* Sm-211 (BaSm₂CuO₅): r2SCAN+D4 (remark: in its own antiferromagnetic order; 4f moments left out) net magnetization 0.0 Bohr magnetons per atom
* rock-salt KBr in Fm-3m, on the r2SCAN+rVV10 structure: r2SCAN+rVV10 with independent particles and G0W0's gap, at long wavelengths refraction index 1.54, Δn 0.000 [measured: refractive index 1.54 (at 1550 nm)]
* V in Im-3m: RPBE B0 173 GPa [measured: bulk modulus 160 GPa (bcc)]
* Sm₂Mn₃Sb₄S₁₂ in C2/m: HSE06+D3 (remark: D3 may have made this false; 4f moments left out) spin magnetic moment μS on the manganese atom 4.31 μB
* hcp gadolinium metal in P6₃/mmc: r2SCAN B0 38 GPa [measured: bulk modulus 38.3 GPa (measurement temperature between 1 and 300 K)]
* Ba₂B₆O₉(OH)₄ in P2₁: HSE06 computed Eg (direct) 7.14 eV
* Hf2Au in I4/mmm: vdW-DF2 V/N 22 Å³/atom [measured: volume 20.19 Å³/atom (diffraction)]
* iron trigallide (FeGa₃) in P4₂/mnm: vdW-DF-cx compressional wave velocity vp 5.46 km s⁻¹, shear wave velocity 3.19 km s⁻¹, θ_Debye 420 K [measured: Debye temperature 382 K (single crystal, calorimetric, T^3 term of heat capacity below 3 K)]